formula & symmetry & case & expt. & theory & atomic volume [Å3/atom] \\
\hline
hexagonal close-packed Mg & - & at p = 4 GPa & Mg (P63/mmc) at ambient pressure: volume 23.79 Å³/atom (diffraction) & PBE & 20.9 \\
delafossite CuO$_2$Sc & R$\bar{3}$m & - & volume 12.75 Å³/atom (diffraction) & rigid-ion Morse (force field) & 12.7 \\